DFT results

compound & symmetry & case & theory & result & measured \\
\hline
CdAg$_{2}$SiSe$_{2}$S$_{2}$ & #7 & - & HSE & calculated E$_{g}$^dir 2.28 eV; calculated band gap including spin-orbit coupling 2.13 eV; calculated density 4.95 g cm⁻³; E$_{hull}$ (compound itself excluded from the hull) 9 meV/atom & - \\
Fe$_{13}$Sn$_{3}$ intermetallic & #221 & - & r²SCAN & net magnetization 2.13 μB/atom & - \\
CaZn$_{2}$Te$_{3}$ (calcium zinc telluride) & #9 & - & r²SCAN+rVV10, harmonic & lowest Γ-point optical phonon frequency (r2SCAN, negative if imaginary) 31 cm-1; highest zone-centre mode frequency from r²SCAN, neglecting LO–TO splitting 213 cm-1; r2SCAN frequency of the softest cell-doubling mode (imaginary shown as negative) 11 cm-1; largest imaginary phonon frequency (r2SCAN, given as negative, 0 if none) 0 cm-1; highest lattice vibrational frequency from the r2SCAN meta-GGA 232 cm-1; mean phonon wavenumber at the r²SCAN level 121 cm-1 & - \\
Cd3BeSe4 & P-43m & interstitial Cl & r²SCAN+rVV10 & relaxation volume of one Cl interstitial 17.2 Å³; change in the cell's net magnetic moment due to a single chlorine interstitial 0.98 μB & - \\
VO(PO4) & P4/n & - & r²SCAN & incompressibility 45 GPa & - \\
Ta$_{63}$NbN$_{64}$ (tantalum niobium nitride) & #225 & - & GGA-PBEsol & E$_{f}$ -1.05 eV per atom & - \\
La5B4N9 & Pbcm & (111) surface & r²SCAN & surface energy 1.28 J/m^2 & - \\
Be$_{15}$Ge$_{16}$SbP$_{32}$ & #81 & - & HSE & net magnetization 0.00 μB/atom & - \\
MgZn$_{2}$O$_{3}$ (magnesium zinc oxide) & #44 & - & r²SCANh & calculated E$_{g}$^dir 2.89 eV; calculated density 4.79 g cm⁻³; E$_{hull}$ (compound itself excluded from the hull) 51 meV/atom & MgZn2O3 (alloy, P63mc): band gap = 3.99 eV (film, optical transmission) \\
arsenolite (As4O6) & Fd-3m & - & r²SCAN+rVV10 & E$_{f}$ -1.29 eV per atom & formation enthalpy = -1313.9 kJ/mol (octahedral, 298 K) \\
TiGe (titanium germanide) & #62 & (210) slab & r²SCAN & r2SCAN-calculated fluorine adsorption energy ΔE_F -1.496 eV & - \\
Ca$_{3}$Cu$_{2}$Al$_{7}$ intermetallic & #166 & - & r²SCAN & E$_{f}$ -0.36 eV per atom & - \\
BiMoO$_{4}$ (bismuth molybdenum oxide) & #13 & - & HSE & calculated E$_{g}$^dir 1.61 eV & - \\
ScIrO4 & P21/c & - & r²SCAN & calculated density 7.46 g cm⁻³; E$_{hull}$ (compound itself excluded from the hull) 29 meV/atom; crystal binding energy relative to isolated atoms 5.81 eV per atom & - \\
beta-Rh$_{2}$As & - & - & GGA-PBEsol & net magnetization 0.00 μB/atom & - \\
Bi$_{12}$Ta$_{3}$MoO$_{28}$ (bismuth tantalum molybdenum oxide) & #1 & - & r²SCAN & highest magnetic moment on any atom 0.43 μB; magnetic polarization J 0.00 T; lowest energy among non-FM spin configurations, referenced to FM -1 meV per magnetic atom & - \\